Formula	Symmetry	System	Functional	Remark	Result	measured
Zn2Hg4Se3S3	P1	-	HSE06 hybrid DFT	-	calculated band gap 0.9 eV	-
LiCu2BiS4	I-42m	-	SevenNet-0 (machine-learned potential)	-	volume 21 Å³ per atom	-
ScMo5	C2/m	-	GGA-PBEsol	-	density of states within about 0.2 eV of the Fermi level 0.677 states/eV per atom	-
Ra2AuInO4	P4/mmm	-0.75% equibiaxial strain in (110)	r2SCAN meta-GGA	-	volume 19 Å³ per atom	-
AlB2As3	I-4m2	-	GGA-PBEsol	without LO-TO splitting	highest zone-center phonon 648 cm⁻¹	-
Ti2W	I4/mmm	+3% biaxial strain parallel to (001), zero out-of-plane strain	GGA-PBEsol	-	lowest optical phonon at the zone centre (negative if imaginary) 150.2 cm⁻¹	-
Rb2SrOsO6	Fm-3m	-	HSE06 hybrid DFT	-	calculated band gap 2.1 eV	-
TiPd2O6	P-31m	at the lattice parameters of ZrPd2O6	vdW-DF-cx	-	calculated band gap 0.6 eV	-
TaRh	P4/mmm	-	DFT-LDA	-	volume 15 Å³ per atom	-
ordered Ge0.625Si0.375	R3m	-1.2% [11-20] uniaxial strain	GFN1-xTB (tight binding)	-	energy relative to the unstrained cell 1.103 meV/atom; uniaxial stress, positive in tension -1.270 GPa	-
HgB2C8N8	P-3m1	-1.5% biaxial strain in the (0001) plane	HSE06+D3	-	calculated band gap 6.4 eV	-
WO3	P-42_1m	-	r²SCAN+rVV10	-	volume 14 Å³ per atom	WO3 (P21/c): volume 13.24 Å³/atom (diffraction)